Benchmark for Al2SiO5 (Pnnm)

Grüneisen parameter at 300 K
- calculated, r2SCAN, quasi-harmonic to first order: 1.14
- experiment: 1.283 (andalusite, 298 K)

Debye temperature
- calculated, r2SCAN: 836 K
- experiment: 838 K (single crystal, from elastic constants, mean sound speed from measured single-crystal elastic constants)

Mean speed of sound
- calculated, r2SCAN: 6.19 km/s
- experiment: 6.204 km/s (measured elastic constants)